We ran r²SCAN on anatase HfO2 (I41/amd) and found that its calculated E_gap is 5.05 eV. In the lab, HfO2 (monoclinic, P21/c) shows a band gap of 6.0 eV (approximate).
When C₅NbTa₄ (R3̄m, no. 166) is calculated with PET-OMat-S (machine-learned potential), the arithmetic mean of the Voigt and Reuss shear moduli is 174.8 GPa, the Young's modulus (Voigt–Reuss–Hill average) is 441.6 GPa, the elastic stiffness constant C11 is 531.1 GPa, the elastic stiffness constant C12 is 181.4 GPa, the elastic stiffness constant C13 is 218.9 GPa and the elastic stiffness constant C33 is 493.1 GPa.
We ran rev-vdW-DF2 on Al₃B₃N₅Sb (P3m1, no. 156) (remark: doubtful: the cells may differ in a second way, such as a distortion that only some of them made, so their differences needn't come from the stated change) and found that its volumetric mass density is 3.996 g/cc, its ⟨dNN⟩ is 1.763 Å, its a-axis length is 2.895 Å, its lattice parameter c is 17.47 Å and its mean distance d_avg of the 3 nearest atoms from the Sb site is 2.416 Å.
When Ga₄SSeTe₂ (P3m1, no. 156) is calculated with optB86b-vdW, the ΔHf is -0.44 eV per atom.
When Ni3AuCu2Sn2 (Pm) (+2.4% biaxial strain in the (001) plane) is calculated with GGA-PBEsol (remark: doubtful), the maximum distance from Cu to its first-shell neighbors is 2.962 Å.
We ran GGA-PBE on SeTeZn₂ (P4̄m2, no. 115) (+2% uniaxial strain along [110]) and found that its mean transverse normal strain is -0.682 %.
When Ta3NbSi4C8 (I-4m2) is calculated with GGA-PBE (remark: doubtful: it includes the strain energy of another functional's geometry), the ΔHf is 0.20 eV per atom.
We ran r2SCANh on InN₂Sc (R3̄m, no. 166) (+2% biaxial strain in the (0001) plane) and found that its calculated lowest direct bandgap is 3.104 eV.
When AlHf₂N₃Ti₂ (P3̄m1, no. 164) (at 16 GPa) is calculated with GGA-PBE, the calculated E_gap is 0.00 eV.
We ran PET-OMAD-S (machine-learned potential) on Ge₃Sn (P3̄m1, no. 164) (+4.5% biaxial strain in the (0001) plane) and found that its average volume per atom is 27.4 Å3/atom.
We ran HSE06@PBE on SSeSn (P2₁/m, no. 11) and found that its calculated E_gap is 1.41 eV. Experimentally, SSeSn (alloy, P-3m1) has a band gap of 1.59 eV (nanostructure, diffuse reflectance).
When CHgOSn (R3m, no. 160) (+5.4% shear strain between [1-100] and [0001]) is calculated with GGA-PBE, the ⟨dNN⟩ is 2.105 Å and the minimum first-shell coordination distance d_min of Hg is 2.178 Å.
We ran PET-OMat-S (machine-learned potential) on Au₂CdLiPt₄ (Pmmm, no. 47) and found that its ΔHf is -0.18 eV per atom.
We ran SCAN on CoMoRe₆ (P6̄m2, no. 187) (+3% biaxial strain in the (11-20) plane) and found that its calculated E_gap is 0.00 eV.
When CoNiCu2 (P3m1) (-1% biaxial strain in the (0001) plane) is calculated with GGA-PBE, the average volume per atom is 11.3 Å3/atom.
When NaHZnSiO4 (P212121) (+1.5% biaxial strain in the (100) plane) is calculated with PBE+D3(BJ) (remark: doubtful: the k-points may have missed a band edge, or a crossing of bands), the hole conductivity effective mass (directional harmonic mean) is 3.821 m0.
We ran r²SCAN on MgZnO2 (R-3m) (-1.5% uniaxial strain along [0001]) and found that its average volume per atom is 9.4 Å3/atom.
We ran HSE03 on CeNiAs (P63/mmc) and found that its calculated E_gap is 0.00 eV.
We ran TPSS on HfN₃Zr₂ (Immm, no. 71) (remark: doubtful: it includes the strain energy of another functional's geometry) and found that its ΔHf is -1.86 eV per atom.
We ran r²SCAN on Cs3TaO8 (I-42m) (+1.5% biaxial strain in the (110) plane) and found that its strain perpendicular to the (110) plane is -1.348 %.
When BaO₆PbZr₂ (Pmm2, no. 25) (+1.5% biaxial strain in the (001) plane) is calculated with LDA, the effective mass of electrons is 0.70 m0.
We ran HSE on Ga2SeS (P-6m2) and found that its calculated E_gap is 1.93 eV.
We ran GGA-PBE on NiRu (R3̄m, no. 166) (+0.75% biaxial strain in the (0001) plane) and found that its a-axis length is 2.639 Å, its lattice parameter c is 12.56 Å, its volumetric mass density is 10.50 g/cc, its ⟨dNN⟩ is 2.590 Å, its minimum first-shell coordination distance d_min of Ru is 2.590 Å and its maximum distance from Ru to its first-shell neighbors is 2.639 Å.
We ran MACE-MPA-0+D3(BJ) (machine-learned potential) on K₂LaScTe₄ (C2/m, no. 12) and found that its arithmetic mean of the Voigt and Reuss shear moduli is 17.43 GPa, its Young's modulus (Voigt–Reuss–Hill average) is 43.40 GPa, its Poisson's ratio (Hill) is 0.245, its aggregate compressional wave velocity VP is 3.329 km/s, its transverse elastic wave velocity in the polycrystal is 1.935 km/s and its ΘD (elastic) is 196.5 K.
We ran PET-OMat-S (machine-learned potential) on rock-salt OZn and found that its average volume per atom is 10.2 Å3/atom. In the lab, OZn (P63mc) shows a volume of 11.90 Å³/atom (293 K, diffraction).
When hcp Ag (P63/mmc) (-1.2% biaxial strain in the (0001) plane) is calculated with r²SCAN, the average volume per atom is 17.1 Å3/atom. When unstrained Ag (P63/mmc) is measured, the volume is 17.81 Å³/atom (diffraction).
We ran HSE06@PBE on RbBr (Pm-3m) (+2% biaxial strain in the (001) plane, other dimensions held) and found that its calculated E_gap is 5.41 eV. Experiment gives unstrained RbBr (rocksalt, Fm-3m) a band gap of 7.4 eV.
We ran GGA-PBE on LaLuO₂S (P3m1, no. 156) (-0.75% biaxial strain in the (0001) plane) and found that its lowest optical-branch frequency at the BZ center (negative for an imaginary mode) is 42.83 1/cm.
When Li2Br3 (R-3c) is calculated with PET-OMat-S (machine-learned potential), the average volume per atom is 24.1 Å3/atom.
When MgO₃Zn₂ (Cmc2₁, no. 36) is calculated with HSE06@PBE, the calculated E_gap is 3.21 eV. Experimentally, MgO3Zn2 (alloy, P63mc) has a band gap of 3.99 eV (film, optical transmission).
When ZrTi6PtSi8 (Pm) (at 7.5 GPa) is calculated with TPSS, the electronic density of states near the Fermi level (within about 0.4 eV) is 0.488 states/eV per atom.
We ran GGA-PBEsol on Mo₃N₄Ta (P2/m, no. 10) and found that its electronic density of states near the Fermi level (within about 0.2 eV) is 0.466 states/eV per atom.